DFT results

compound; space group; system; theory; remark; result; experiment
Zr4Nb4BiSb3; Amm2; -; r²SCAN; -; volume 21.5 Å³/atom; -
CeSiO4; I41/amd; -; MACE-MPA-0 (machine-learned potential); -; volume 13.0 Å³/atom; volume = 12.49 Å³/atom (diffraction)
alpha-FeSi2; -; -; SCAN; -; density of states within about 0.4 eV of the Fermi level 0.379 states/eV per atom; -
ZnAlAsS; R3m; (11-20) facet, 3.9 Å film; r²SCAN; -; calculated band gap 3.04 eV; -
Sr2MnFeO6; P4/mmm; neutral v_Sr defect, 40-atom cell, from the pure elements; r²SCAN; -; defect formation energy 9.24 eV; -
Rb2PdHg2Cl8; C2/m; neutral Hg-on-Rb antisite, 26-atom cell, from the pure elements; rMS-RPBEl; doubtful: it includes the strain energy of another functional's geometry; defect formation energy 4.28 eV; -
Y3Ir2NiAl3; P31m; neutral v_Y defect, 27-atom cell, from the pure elements; MS-B86bl; doubtful: it includes the strain energy of another functional's geometry; defect formation energy 3.92 eV; -
MoCo3Ni4; I4/mmm; (100) facet, 6.9 Å film; HISS; -; calculated band gap 0.00 eV; -
Bi3Sb2Te2; C2/m; (100) surface, 21.6 Å film; MVS; -; work function 3.55 eV; -
Ca2CrNbO6; P21/c; (010) facet, 8.2 Å film; HSE06; not the ground state; net moment 0.30 μB/atom; -
NaCuCdS2; P3m1; Ag_Cd defect, 1 in 9; MACE-MPA-0 (machine-learned potential); -; substitution energy 0.71 eV; -
Ni2In3; P-3m1; -; HSE06; -; density of states within about 0.4 eV of the Fermi level 0.256 states/eV per atom; -
KNa2VSe4; -; slab model of the (100) surface, about 11 Å thick (on the ordered crystal's own axes), with Te for the outermost Se; GGA-PBEsol; -; "mean distance to the nearest neighbour 2.591 Å; height between the outermost atoms 10.79 Å; distance from a replaced site to the nearest atom of the rest of the film 2.470 Å"; -
Mg3Y2Sc; P4/mmm; -; GGA-PBEsol; -; bulk modulus 46 GPa; -
Pt3Ag2Cu2; P-1; -; SevenNet-l3i5 (machine-learned potential); -; volume 15.2 Å³/atom; -
HfTi3Si4; Pmc21; (110) facet, 8.3 Å film; r²SCAN; -; surface energy 2.32 J/m2; -